Computed values

Crystal, Symmetry, System, Functional, Remark, Result, measured
rutile SnO₂, "P4₂/mnm, No. 136", "(100) plane strained biaxially by +1.5%, remaining dimensions unchanged", hybrid DFT (HSE06), -, calculated band gap 2.55 eV, "unstrained SnO2 (tetragonal, P42/mnm): band gap 3.6 eV"
CaFeBiHfO6, R3, -, MACE-MPA-0 (machine-learned potential), not the ground state, shear modulus (VRH average) 46.51 GPa; isotropic Young's modulus in the Voigt–Reuss–Hill (VRH) scheme 125.0 GPa; elastic stiffness constant C11 223.6 GPa; elastic stiffness constant C12 120.9 GPa; elastic stiffness constant C13 93.20 GPa; elastic stiffness constant C33 161.3 GPa, -
Ti3Ag, Pm-3n, "-3% biaxial strain in the (001) plane, other dimensions held", hybrid DFT (HSE06), -, wavenumber of the lowest-lying optical phonon at the Brillouin zone centre (negative if imaginary) 131.0 cm^-1, -
CaRe2O8, P-3m1, -, r2SCAN+D3(BJ), -, conduction-band effective mass 1.84 m₀, -
HfSnS2Te2, P3m1, -, rVV10, -, bulk elastic modulus 31 GPa, -
ordered Ga₀.₂₅Al₀.₇₅N, "C2/m, No. 12", -, DFT (r2SCAN), without LO-TO splitting, highest Γ-point phonon frequency 751 cm^-1, -
rhombohedral perovskite LaCoO₃, -, -, HSE03, -, volume per atom 10.9 A^3/atom, LaCoO3 (Pm-3m): volume 11.15 Å³/atom (diffraction)
InB2AlN4, I-4, -, DFT (PBEsol), -, static dielectric constant ε0 11.4, -
CsYIn₂I₂Br₄, "P1, No. 1", -, DFT (LDA), -, hole conductivity effective mass (directional harmonic mean) 0.507 m₀, -
SrInAlGe₂, "P3m1, No. 156", -, hybrid DFT (HSE06), -, DOS near EF (about ±0.2 eV) 0.054 states/eV per atom; shear modulus (VRH average) 33.13 GPa; isotropic Young's modulus in the Voigt–Reuss–Hill (VRH) scheme 82.11 GPa; elastic stiffness constant C11 114.3 GPa; elastic stiffness constant C12 31.51 GPa; elastic stiffness constant C13 25.03 GPa, -
Hg3Al3Sb3SO2, Cm, -, DFT (r2SCAN), doubtful, hole conductivity effective mass (directional harmonic mean) 0.343 m₀, -
Ti2Li, I4/mmm, -, PET-OMAD-S (machine-learned potential), -, volume per atom 17.4 A^3/atom, -
Pt2Cu3, R-3m, +2.4% biaxial strain in the (0001) plane, r2SCAN+D3(BJ), -, calculated band gap 0.00 eV, -
Cs₂AlF₅, "P4/mmm, No. 123", -, mTASK, -, conduction-band effective mass 0.74 m₀, -
MgAl₂Se₄ spinel, -, -, hybrid DFT (HSE06), without LO-TO splitting, highest Γ-point phonon frequency 375 cm^-1, -
Pt₂Pd₃, "I4/mmm, No. 139", under biaxial strain of +1% in the (110) plane, SevenNet-l3i5 (machine-learned potential), -, wavenumber of the lowest-lying optical phonon at the Brillouin zone centre (negative if imaginary) 57.46 cm^-1, -
ZrCu₂Ga, "Fm3̄m, No. 225", uniaxially strained by -0.75% along [111], DFT (r2SCAN), without LO-TO splitting, highest Γ-point phonon frequency 217 cm^-1, -
ZnCd₂Al₂Te₆, "P1, No. 1", -, DFT (r2SCAN), -, calculated minimum direct band gap 1.922 eV, -
Li₂PdO₃, "C2/m, No. 12", -, DFT (PBEsol), -, static dielectric constant ε0 18.4, -
AuAgBr₆, "R3̄, No. 148", -, hybrid DFT (HSE06), doubtful: two programs disagree under PBEsol, density 5.487 g/cm³, -
BaCuBiTe₃, "P2₁/m, No. 11", -, DFT (PBEsol), -, shear modulus (VRH average) 18.48 GPa; isotropic Young's modulus in the Voigt–Reuss–Hill (VRH) scheme 46.72 GPa; Hill-averaged Poisson ratio 0.264; vL (polycrystal) 2.921 km s⁻¹; polycrystalline transverse sound velocity 1.653 km s⁻¹, -
BaMgRh2N2, P4/mmm, on the lattice of CaMgRh2N2, HSE12s, -, calculated band gap 0.00 eV, -
D022 TaPt₃, -, -, PET-MAD-S 1.6 (machine-learned potential), -, elastic stiffness constant C44 128.8 GPa; Hill-averaged Poisson ratio 0.291; vL (polycrystal) 4.245 km s⁻¹; polycrystalline transverse sound velocity 2.305 km s⁻¹; Debye temperature from elastic constants 306.3 K, -
TaNb2N3, Imm2, -, hybrid DFT (HSE06), -, calculated band gap 0.85 eV, -
TaRuIrCo, Pmmm, -, DFT (LDA), -, DOS near EF (about ±0.2 eV) 0.876 states/eV per atom; mean Fermi speed 3.916 10⁵ m/s, -
Ta₅Zr, "Cmmm, No. 65", -, HSE12s, without LO-TO splitting, highest Γ-point phonon frequency 179 cm^-1, -
BaLa₂SnO₆, "R3, No. 146", -, DFT (LDA), -, volume per atom 16.2 A^3/atom, -
ordered In₀.₅Ga₀.₅Te, "Cm, No. 8", -, PET-OMat-S (machine-learned potential), -, maximum zone-centre vibrational frequency of the computational cell 217.0 cm^-1, -
KAuS, Pnma, -, WC, doubtful: it includes the strain energy of another functional's geometry, E_f -0.73 eV/atom, -
trigonal BaSi2, P-3m1, -, WC, -, DOS near EF (about ±0.2 eV) 0.325 states/eV per atom; mean Fermi speed 5.483 10⁵ m/s, -
BaMgTe₂, "P4/mmm, No. 123", -, DFT (PBEsol), -, maximum zone-centre vibrational frequency of the computational cell 151.5 cm^-1, -
MgIn₂GeN₄, "I4̄2m, No. 121", under biaxial strain of -1.5% in the (100) plane, DFT (LDA), -, calculated band gap 0.96 eV, -